Q: What does r2SCAN meta-GGA give for 3C-SiC (space group F-43m) (uniaxial strain ε = +1% along [001])?
A: The volume per atom is 10.4 Å³/atom.
Experimentally, unstrained SiC (F-43m) has a volume of 10.35 Å³/atom (diffraction).

Q: What does PET-OMat-S (machine-learned potential) give for ZrTi3Si4 (space group Pm) (+0.75% biaxial strain in the (001) plane)?
A: The volume per atom is 15.8 Å³/atom.

Task: estimate the r2SCAN meta-GGA result for TiSiO4 (space group P21).
Answer: volume per atom 20.5 Å³/atom

Task: estimate the MACE-MPA-0+D3(BJ) (machine-learned potential) result for Sr6PbSnO2 (space group P4/mmm) (uniaxial strain ε = +1% along [100]).
Answer: volume per atom 26.9 Å³/atom

Q: What does PBE+D3(BJ) give for KCu3O2 (space group R-3m) (at 2.5 GPa)?
A: The volume per atom is 15.9 Å³/atom.

Q: What does GGA-PBE give for La2ScYO6 (space group P4/mmm)?
A: The volume per atom is 14.8 Å³/atom.

Q: What does GGA-PBEsol give for YSc4GaN6 (space group P4mm)?
A: The volume per atom is 11.6 Å³/atom.

Q: What does GGA-PBEsol give for PbNbO3 (space group Pm-3m)?
A: The volume per atom is 13.2 Å³/atom.